DFT-PBE predicts that ordered Sn0.5Ge0.5O2 in I41md has a calculated widest band gap in the vicinity of the Fermi level of 0.755 eV and a calculated energy gap between occupied and unoccupied states of 0.755 eV.
HSE06@PBE gives neutral antisite Zn on the Mg sublattice (Zn_Mg) in ordered Mg0.25Zn0.75O in Pm (supercell size: 32 atoms) a calculated widest band gap in the vicinity of the Fermi level of 3.001 eV and a calculated energy gap between occupied and unoccupied states of 3.001 eV. When Mg0.25Zn0.75O (alloy, wurtzite, P63mc) is measured, the band gap is 3.8 eV (film, 300 K, optical absorption).
PBE+D3(BJ) predicts that CsBC7 in Amm2 has a calculated widest band gap in the vicinity of the Fermi level of 0.432 eV and a calculated energy gap between occupied and unoccupied states of 0.432 eV.
DFT (LDA) predicts that TaNbO5 in Pm has a calculated widest band gap in the vicinity of the Fermi level of 1.712 eV and a calculated energy gap between occupied and unoccupied states of 1.712 eV.
PW91 predicts that S at the N position (S_N) (site 4 of 4) in ScAl5N6 in R3 (substitution level 1/12) (remark: doubtful: the moment doesn't fit the electron count, so bands are partly filled on this k-mesh) has a calculated widest band gap in the vicinity of the Fermi level of 3.498 eV and a calculated energy gap between occupied and unoccupied states of 0.000 eV.
HSE03 gives ZnCdAl4O8 in F-43m a calculated widest band gap in the vicinity of the Fermi level of 4.734 eV and a calculated energy gap between occupied and unoccupied states of 4.734 eV.
DFT-PBE gives TiSiC2 in P63mc a calculated widest band gap in the vicinity of the Fermi level of 1.195 eV and a calculated energy gap between occupied and unoccupied states of 1.195 eV.
DFT (r2SCAN) predicts that a neutral Si-on-Hf antisite in HfSiC2 in R3m (28-atom cell) has a calculated widest band gap in the vicinity of the Fermi level of 1.615 eV and a calculated energy gap between occupied and unoccupied states of 1.615 eV.
HSE06@PBE gives YAl3N4 in C2/m a calculated widest band gap in the vicinity of the Fermi level of 3.124 eV and a calculated energy gap between occupied and unoccupied states of 3.124 eV.
DFT-PBEsol gives a neutral As vacancy defect (v_As) in ordered AlP0.5As0.5 in P3m1 (supercell size: 36 atoms) a calculated widest band gap in the vicinity of the Fermi level of 0.898 eV and a calculated energy gap between occupied and unoccupied states of 0.000 eV.
PBE+D4 gives defect chalcopyrite HgGa2Te4 in I-4 a calculated widest band gap in the vicinity of the Fermi level of 0.785 eV and a calculated energy gap between occupied and unoccupied states of 0.785 eV.
LAK predicts that S at the N position (S_N) (site 2 of 2) in β-silicon nitride in P63/m (substitution level 1/24) has a calculated widest band gap in the vicinity of the Fermi level of 4.217 eV and a calculated energy gap between occupied and unoccupied states of 0.000 eV. Experimentally, undoped Si3N4 (amorphous) has a band gap of 5.0 eV (approximate value).
RPBE gives As at the Si position (As_Si) (site 2 of 5) in Ge7Si5 in P3m1 (substitution level 1/15) a calculated widest band gap in the vicinity of the Fermi level of 0.210 eV and a calculated energy gap between occupied and unoccupied states of 0.000 eV.
DFT-PBEsol gives Ge5Si3 in P3m1 a calculated widest band gap in the vicinity of the Fermi level of 0.281 eV and a calculated energy gap between occupied and unoccupied states of 0.281 eV.
MS2 gives YLuTa2O8 in P2 a calculated widest band gap in the vicinity of the Fermi level of 4.211 eV and a calculated energy gap between occupied and unoccupied states of 4.211 eV.
TPSS gives SiGe5 in I-4m2 a calculated widest band gap in the vicinity of the Fermi level of 0.432 eV and a calculated energy gap between occupied and unoccupied states of 0.432 eV.
RPBE predicts that a neutral O vacancy (site 4 of 6) in HfZr3O8 in Amm2 (24-atom cell) has a calculated widest band gap in the vicinity of the Fermi level of 2.690 eV and a calculated energy gap between occupied and unoccupied states of 1.084 eV.
HSEsol predicts that KPd2O3 in R-3m has a calculated widest band gap in the vicinity of the Fermi level of 1.783 eV and a calculated energy gap between occupied and unoccupied states of 1.783 eV.
hybrid DFT (HSE06) gives HfSi3O8 in P2 a calculated widest band gap in the vicinity of the Fermi level of 6.482 eV and a calculated energy gap between occupied and unoccupied states of 6.482 eV.
DFT-PBEsol gives ordered Mg0.5Zn0.5O in P3m1 a calculated widest band gap in the vicinity of the Fermi level of 1.705 eV and a calculated energy gap between occupied and unoccupied states of 1.705 eV. As measured, Mg0.5Zn0.5O (alloy) has a band gap of 4.5 eV (film, metastable solid solution).
HSE06@PBE predicts that a neutral Hf-on-Zr antisite in Hf2ZrS6 in R-3 (36-atom cell) has a calculated widest band gap in the vicinity of the Fermi level of 1.734 eV and a calculated energy gap between occupied and unoccupied states of 1.734 eV.
MS2 gives a neutral K vacancy defect (v_K) in K2PtH6 (potassium hexahydridoplatinate) in Fm-3m (supercell size: 36 atoms) a calculated widest band gap in the vicinity of the Fermi level of 4.262 eV and a calculated energy gap between occupied and unoccupied states of 0.000 eV.
DFT (r2SCAN) predicts that a neutral Ge-on-Si antisite (site 1 of 5) in SiGe in P1 (30-atom cell) has a calculated widest band gap in the vicinity of the Fermi level of 0.735 eV and a calculated energy gap between occupied and unoccupied states of 0.735 eV. In the lab, Si0.5Ge0.5 (alloy, amorphous) shows an optical gap of 1.45 eV (film, hydrogenated a-Si,Ge:H, about 50 at.% Ge, glow discharge, Tauc plot).
revPBE gives cristobalite-like boron phosphate a calculated widest band gap in the vicinity of the Fermi level of 8.184 eV and a calculated energy gap between occupied and unoccupied states of 8.184 eV.